Calculated properties

We ran MACE-MPA-0 (machine-learned potential) on bismuth oxyfluoride (BiOF) (R-3m) and found that its volume is 16.2 Å³/atom. Measurements on BiOF (P4/nmm) find a volume of 14.66 Å³/atom (diffraction).
We ran r2SCAN+D3(BJ) on HfZrTi2Te8 (P2/m) (uniaxial [100] strain of -2.25%) and found that its volume is 28.4 Å³/atom.
We ran HSE on niobium disulfide (NbS2) (I4_1/a) and found that its computed band gap is 0.76 eV. Experimentally, NbS2 (phase not stated) has a band gap of 0 eV (a metal, no gap).
We ran SOGGA on AuCu2InSn4 (P-3m1) (remark: doubtful: it includes the strain energy of another functional's geometry) and found that its energy of formation is -0.08 eV/atom.
When Co3Zn2Ge (P-3m1) is calculated with r²SCAN, the lattice constant a is 4.004 Å, the lattice constant c is 4.927 Å, the density is 9.230 g/cm³ and the mean distance to the nearest neighbour is 2.428 Å.
We ran GGA-PBEsol on V5Cr3 (P4/mmm) and found that its computed band gap is 0.00 eV.
When Mg2MoO5 (Cmcm) (at 15 GPa) is calculated with MACE-MPA-0 (machine-learned potential), the volume is 11.2 Å³/atom.
When Cs2CuRhF6 (Fm-3m) is calculated with WC, the hole mass (harmonic mean over directions) is 1.157 m_e.
We ran r²SCAN on RuAl2 (I4/mmm) (uniaxially strained by +2% along [110], zero transverse strain) and found that its energy relative to the unstrained cell is 5.846 meV/atom and its uniaxial stress, positive in tension is 6.801 GPa.
When Sr2FeZnO6 (Fm-3m) is calculated with GGA-PBEsol, the density of states within about 0.2 eV of the Fermi level is 0.461 states/eV per atom, the spin polarisation near the Fermi level is -76.48 % and the largest spin moment on one atom is 2.311 μB.
When SnZrMoS6 (P3m1) is calculated with r2SCAN+rVV10, the volume is 21.2 Å³/atom.
We ran GGA-PBEsol on M'-type lutetium tantalate (-0.75% (010) biaxial strain) and found that its hole mass (harmonic mean over directions) is 1.983 m_e, its median energy of the optical transitions is 8.515 eV, its energy relative to the unstrained cell is 1.637 meV/atom and its mean in-plane stress, positive in tension is -2.740 GPa.
We ran MS-PBEl on ZnGeTe (P3m1) and found that its density of states within about 0.2 eV of the Fermi level is 0.356 states/eV per atom and its mean Fermi velocity is 8.207 10⁵ m/s.
When Na2ZrSeO6 (R-3) (-1% (0001) biaxial strain) is calculated with HSE, the strain normal to the (0001) plane is 0.730 %.
We ran B1WC on CaRhO6Br (P312) (+1.2% (0001) biaxial strain) and found that its computed smallest direct gap is 2.543 eV.
When C10H6S2 (P-1) is calculated with HSE06+D3, the lattice constant a is 5.797 Å, the lattice constant b is 7.777 Å, the lattice constant c is 9.578 Å, the density is 1.507 g/cm³ and the mean distance to the nearest neighbour is 1.220 Å.
We ran HSE on LiSr2AuO4 (P4/mmm) (+2% (001) biaxial strain) and found that its strain normal to the (001) plane is -0.668 %.
When VAu3 (P6_3/mmc) is calculated with GGA-PBEsol (remark: not the ground state), the transverse speed of sound in a polycrystal is 1.543 km/s and the elastic Debye temperature is 204.4 K.
We ran r²SCAN on Mo8Cr (I4/mmm) and found that its volume is 15.2 Å³/atom.
We ran GGA-PBEsol on Ca2ZnWO6 (I4/m) and found that its median energy of the optical transitions is 6.903 eV.
When Cd2YPt (Cmcm) is calculated with GGA-PBEsol, the volume is 21.1 Å³/atom.
When PbFe2Cl6 (P-31m) is calculated with revTPSS, the net moment is 0.89 μB/atom.
We ran N12-SX on Bi2SO6 (Cmce) and found that its computed band gap is 2.38 eV.
We ran LDA on W2Mo2CrC5 (Amm2) (-4.5% (001) biaxial strain) and found that its computed band gap is 0.00 eV.